Simulation summary

[PET-MAD-S 1.6 (machine-learned potential)] FeB-type hafnium monosilicide, -1% equibiaxial strain in (001): atomic volume = 16.7 A^3/atom; vs observed: unstrained HfSi (Pnma): volume = 16.97 Å³/atom (diffraction)
[MACE-MPA-0+D3(BJ) (machine-learned potential)] Y2GeSiO7 in Cm, +1% uniaxial strain along [001]: strain energy = 0.448 meV per atom, uniaxial tensile stress (negative in compression) = 1.054 GPa
[HSE06+D3(BJ)-ATM] Nb2TiWO8 in #8: theoretical E_gap = 0.00 eV
[AM05] TiPdZn2 in #225: electronic density of states near the Fermi level (within about 0.2 eV) = 0.492 states/eV per atom, ⟨vF⟩ = 3.164 10⁵ m/s
[DFT-PBEsol] Ru4Pt2NiAl7 in #99: theoretical E_gap = 0.00 eV
[DFT (LDA)] InAl4GaN6 in #156: E_f = -1.26 eV/atom
[DFT (LDA)] SnGe2Si3N8 in #12: conduction-band effective mass = 0.34 m0
[SevenNet-0 (machine-learned potential)] Zn3S2Se in P3m1, at 1.5 GPa: minimum optical phonon frequency ω_min at the Γ point (imaginary modes negative) = 58.70 1/cm